First-principles data

Formula & Space group & System & measured & Functional & Result \\
\hline
U$_{2}$Cr$_{2}$C$_{3}$ (uranium chromium carbide) & C2/m & - & - & r²SCAN, from the optical spectrum & intraband plasma energy ħω_p 1.83 eV \\
CdGeN2 & Pna21 & - & - & r²SCANh & high-frequency dielectric constant 5.68; min. optical phonon freq. (Γ point) 91 cm^-1; highest zone-centre phonon wavenumber with the longitudinal-optical (LO) correction 846 cm^-1 \\
ScHf$_{3}$N (scandium hafnium nitride) & Pmn2$_{1}$ & (0 1 0) slab & - & r2SCAN & specific surface energy 1.63 J/m^2 \\
CrB$_{2}$ (chromium boride) & R-3m & - & CrB2 (P6/mmm): formation enthalpy = -119 kJ/mol (at 298 K, by solute-solvent drop calorimetry) & PBEsol & heat of formation -0.46 eV atom⁻¹ \\